Calculated properties

- GeSi<sub>3</sub>C<sub>3</sub>Sn (R3m, no. 160): SevenNet-0 (machine-learned potential) volume 14.1 Å³ per atom
- ScGa<sub>2</sub>Al<sub>3</sub>N<sub>6</sub> (scandium gallium aluminum nitride) (C2/m, no. 12): MACE-MPA-0+D3(BJ) (machine-learned potential) volume 9.2 Å³ per atom
- SnSi<sub>3</sub> (tin silicide) (P3, no. 143): PBE volume 23.8 Å³ per atom
- Fe<sub>2</sub>GeSi (P-6m2, no. 187): PBEsol volume 13.1 Å³ per atom
- intermetallic TiW<sub>2</sub> (C2/m, no. 12): PBE volume 16.1 Å³ per atom
- Ca3Ag3Sb2As (P-62m): PET-OMAD-S+D3(BJ) (machine-learned potential) volume 21.6 Å³ per atom
- chalcopyrite copper indium disulfide: r²SCAN volume 21.2 Å³ per atom [observed: volume 21.20 Å³/atom (diffraction)]
- RuIrSi<sub>4</sub> (ruthenium iridium silicide) (R-3m, no. 166): PET-OMat-S (machine-learned potential) (remark: doubtful: it relaxed to a cell whose proportions differ from the given one's by over 8%) volume 15.5 Å³ per atom
- ZrTi<sub>3</sub>S<sub>8</sub> (zirconium titanium sulfide) (Cmmm, no. 65): PBE volume 20.7 Å³ per atom
- TiPtSi (titanium platinum silicide) (F-43m, no. 216): PBEsol volume 16.6 Å³ per atom
- Ag<sub>4</sub>GeCS<sub>6</sub> (Cm, no. 8): SevenNet-0 (machine-learned potential) volume 24.1 Å³ per atom
- Li<sub>4</sub>Sc<sub>2</sub>TaNbS<sub>8</sub> (C2/m, no. 12): PET-OMAD-S (machine-learned potential) volume 16.3 Å³ per atom
- Ag<sub>2</sub>Mg<sub>4</sub>Ga<sub>2</sub>Se<sub>7</sub>S (Pm, no. 6): PET-MAD-S 1.6 (machine-learned potential) volume 25.2 Å³ per atom
- Ga<sub>3</sub>P<sub>3</sub>H<sub>2</sub> (R3m, no. 160): PET-OMat-S+D3(BJ) (machine-learned potential) volume 17.3 Å³ per atom
- CsHgSbS<sub>3</sub> (Cmc2<sub>1</sub>, no. 36): LDA volume 27.4 Å³ per atom
- AlB<sub>2</sub>N<sub>3</sub> (I-4m2, no. 119): PBEsol volume 7.3 Å³ per atom
- Li<sub>2</sub>CoTiO<sub>4</sub> (lithium cobalt titanium oxide) (C2/m, no. 12): rigid-ion Morse (force field) volume 9.3 Å³ per atom
- cubic aluminium nitride (F-43m, no. 216): optB88-vdW volume 10.8 Å³ per atom [observed: AlN (P63mc): volume 10.43 Å³/atom (diffraction)]
- WMoSi<sub>4</sub> (tungsten molybdenum silicide) (P2<sub>1</sub>/m, no. 11): PBE volume 13.6 Å³ per atom
- Mg2SeS (P4/mmm): CHGNet 0.3.0 (machine-learned potential) volume 19.3 Å³ per atom
- Na<sub>3</sub>I<sub>2</sub>Br (P-6m2, no. 187): PBEsol volume 30.9 Å³ per atom
- rock-salt PbSe (Fm-3m): PET-MAD-S 1.6 (machine-learned potential) volume 29.6 Å³ per atom [observed: volume 28.45 Å³/atom (120 K, diffraction)]
- high-temperature clinoenstatite (MgSiO3) (C2/c): MACE-MPA-0 (machine-learned potential) volume 11.2 Å³ per atom [observed: MgSiO3 (Pbca): volume 10.39 Å³/atom (diffraction)]
- Ga<sub>2</sub>AsSb (P3m1, no. 156): PBE volume 26.9 Å³ per atom
- TiWO5 (Pmn21): PBE volume 13.5 Å³ per atom
- Ga2AlP2As (P3m1): SevenNet-0 (machine-learned potential) volume 21.7 Å³ per atom
- TaW2Si6 (Fmmm): PET-OMat-S (machine-learned potential) volume 14.0 Å³ per atom
- Mg<sub>2</sub>Zn<sub>2</sub>SiGeO<sub>8</sub> (Cm, no. 8): r²SCAN volume 10.8 Å³ per atom
- LiCuO<sub>2</sub> (lithium copper oxide) (C2/m, no. 12): r2SCAN+D3(BJ)-ATM volume 9.1 Å³ per atom
- calcite-type scandium orthoborate: LDA volume 9.7 Å³ per atom [observed: volume 9.93 Å³/atom (diffraction)]
- CrTiZrN<sub>3</sub> (chromium titanium zirconium nitride) (Imm2, no. 44): MACE-MPA-0 (machine-learned potential) volume 10.2 Å³ per atom
- PbI2 (Cmce): rev-vdW-DF2 volume 43.3 Å³ per atom [observed: PbI2 (R-3m): volume 41.84 Å³/atom (diffraction)]